First-principles data

Compound  Space group  System  Theory  Result  experiment
tetragonal Ag2CaSe4  I4_1/a, tetragonal  -  r2SCAN+D3(BJ)  atomic volume 24 Å³/atom  -
Ga5AlSb6  P31m  -  HSE  electron effective mass m* 0.07 m_0  -
monoclinic PbTiO3 (lead titanate)  P2_1/m, monoclinic  +3% biaxial strain parallel to (100), zero out-of-plane strain  r2SCAN-L  calculated Eg 3.1 eV  -
orthorhombic SrO2 (strontium peroxide)  Cmcm, orthorhombic  -  r²SCAN  atomic volume 17 Å³/atom  SrO2 (I4/mmm): volume 13.76 Å³/atom (diffraction)